Calculated properties

La4AuAg2In [R-3m] / BEEF-vdW / density of states within about 0.2 eV of the Fermi level 1.069 states/eV per atom
beta-molybdenum monoboride, +1.6% uniaxial strain along [010], other dimensions held / MVS (remark: doubtful: the k-mesh, or the interpolation on it, may be too coarse) / density of states within about 0.2 eV of the Fermi level 0.466 states/eV per atom / mean Fermi velocity 5.742 10⁵ m/s
La-Co-Zn compound LaCo2Zn2 [I4/mmm], on the lattice of LaPt2Zn2 / r2SCAN / density of states within about 0.2 eV of the Fermi level 0.848 states/eV per atom / spin polarisation near the Fermi level -42.79 % / elastic constant C11 -61.49 GPa / elastic constant C12 145.6 GPa / elastic constant C13 25.45 GPa / elastic constant C33 60.58 GPa
La2TiZnTa2O2 [P-4m2] / HSE06 / density of states within about 0.2 eV of the Fermi level 0.873 states/eV per atom
tin bismuth sulfide (SnBiS) [C2/m] / r2SCAN+rVV10 / density of states within about 0.2 eV of the Fermi level 0.215 states/eV per atom
yttrium indium gallium arsenide (Y2InGa2As5) [I4mm] / r2SCAN / density of states within about 0.2 eV of the Fermi level 0.318 states/eV per atom
TaHf2S3Se3 [Cm] / vdW-DF-C09 / density of states within about 0.2 eV of the Fermi level 0.334 states/eV per atom
PbCd4S3Te2 [I4/mmm] / PBEsol / density of states within about 0.2 eV of the Fermi level 0.200 states/eV per atom
neptunium iridium silicide (NpIr2Si2) [P4/nmm], +0.75% uniaxial strain along [001] / MS-PBEl (remark: not the ground state) / density of states within about 0.2 eV of the Fermi level 1.001 states/eV per atom / spin polarisation near the Fermi level 53.73 % / largest spin moment on one atom 3.423 μB / energy relative to the unstrained cell 0.598 meV/atom / uniaxial stress, positive in tension 1.591 GPa
titanium vanadium nitride (Ti3V2N4) [C2/m], at 12 GPa / SOGGA / density of states within about 0.2 eV of the Fermi level 0.267 states/eV per atom
Ta-V-Co compound Ta3VCo2 [Fmm2], +1.5% uniaxial strain along [001], other dimensions held / HSE06 / density of states within about 0.2 eV of the Fermi level 0.585 states/eV per atom
Pt-Co-Al compound PtCo3Al4 [P4/mmm] / WC / density of states within about 0.2 eV of the Fermi level 0.337 states/eV per atom
In2BSbAs2 [Imm2], -1% uniaxial strain along [100] / HSE06 / density of states within about 0.2 eV of the Fermi level 0.050 states/eV per atom
TiCo [Pnma] / PBEsol / density of states within about 0.2 eV of the Fermi level 0.838 states/eV per atom / shear modulus (Hill average) 47.04 GPa / Young's modulus (Hill average) 129.4 GPa / Poisson's ratio (Hill average) 0.376 / longitudinal speed of sound in a polycrystal 5.837 km/s / transverse speed of sound in a polycrystal 2.604 km/s; vs expt.: TiCo (Pm-3m): shear modulus = 54 GPa, Young's modulus = 143 GPa
D022 NbPd3 [I4/mmm] / mBEEF / density of states within about 0.2 eV of the Fermi level 0.434 states/eV per atom / mean Fermi velocity 4.792 10⁵ m/s
Ga2P2Se3Te3 [P2/m] / r2SCAN / density of states within about 0.2 eV of the Fermi level 0.261 states/eV per atom
Rh-Pd-Ni-Ga compound RhPdNi2Ga2 [P4mm] / PBEsol / density of states within about 0.2 eV of the Fermi level 0.748 states/eV per atom
manganese cobalt gallium silicide (Mn4Co2GaSi) [P-4m2] / r2SCAN / density of states within about 0.2 eV of the Fermi level 0.834 states/eV per atom / spin polarisation near the Fermi level -12.45 % / largest spin moment on one atom 2.738 μB
MgSnSSe [P2/m], at 9 GPa / LDA / density of states within about 0.2 eV of the Fermi level 0.093 states/eV per atom
MoCu2 [I4/mmm] / LDA / density of states within about 0.2 eV of the Fermi level 0.640 states/eV per atom / mean Fermi velocity 5.286 10⁵ m/s
Ir-Ni compound IrNi6 [R-3m] / PBEsol / density of states within about 0.2 eV of the Fermi level 1.766 states/eV per atom / spin polarisation near the Fermi level -55.69 % / largest spin moment on one atom 0.664 μB
Ca-Rh-Sn compound CaRh3Sn2 [P6/mmm], on the lattice of CaRh3Ge2 / r2SCAN (remark: doubtful) / density of states within about 0.2 eV of the Fermi level 0.241 states/eV per atom
Zr-Au compound Zr3Au5 [P4/mmm] / r2SCAN / density of states within about 0.2 eV of the Fermi level 0.612 states/eV per atom
Ni-Au-Sn compound NiAuSn8 [C222], -2% biaxial strain in the (001) plane / r2SCAN / density of states within about 0.2 eV of the Fermi level 0.367 states/eV per atom / mean in-plane stress, positive in tension -3.148 GPa